DFT (PBEsol) predicts that Zr2NO in R-3m has a formation enthalpy of -2.29 eV atom⁻¹.
SevenNet-l3i5 (machine-learned potential) gives Sr2PbTiO6 in P4/mmm a formation enthalpy of -2.34 eV atom⁻¹.
DFT (PBE) gives ordered PbGe0.5Sn0.5 in P3m1 a formation enthalpy of 0.27 eV atom⁻¹.
MACE-MPA-0 (machine-learned potential) gives L10 CuNi a formation enthalpy of 0.05 eV atom⁻¹.
vdW-DF-C09 gives intermetallic TiCu in P3m1 (remark: doubtful: it includes the strain energy of another functional's geometry) a formation enthalpy of 0.12 eV atom⁻¹. Experiment gives TiCu (P4/nmm) a formation enthalpy of -22.25 kJ/mol (calorimetry).
DFT (PBEsol) predicts that ordered SrHf0.5Zr0.5O3 in P4/m (remark: doubtful: it includes the strain energy of another functional's geometry) has a formation enthalpy of -3.44 eV atom⁻¹.
DFT (PBEsol) predicts that ordered Sn0.5GeSi1.5N4 in Pm (remark: doubtful) has a formation enthalpy of -0.57 eV atom⁻¹.
MACE-MPA-0 (machine-learned potential) gives intermetallic WMo2 in P-3m1 a formation enthalpy of 0.00 eV atom⁻¹.
PET-OMat-S (machine-learned potential) gives SiC in Cm a formation enthalpy of 0.45 eV atom⁻¹. When SiC (phase not stated) is measured, the formation enthalpy is -65.3 kJ/mol, or -0.338 eV/atom (298 K).
PBEsol+SOC gives SnS2 in Fd-3m (remark: doubtful: it includes the strain energy of another functional's geometry) a formation enthalpy of -0.44 eV atom⁻¹. Experiment gives SnS2 (berndtite, P-3m1) a formation enthalpy of -149.8 kJ/mol (298 K).
LAK gives intermetallic W6PtAl in Pm-3 (remark: doubtful: it includes the strain energy of another functional's geometry) a formation enthalpy of 0.00 eV atom⁻¹.
revPBE predicts that SrAl2HfO6 in P4/mmm has a formation enthalpy of -2.66 eV atom⁻¹.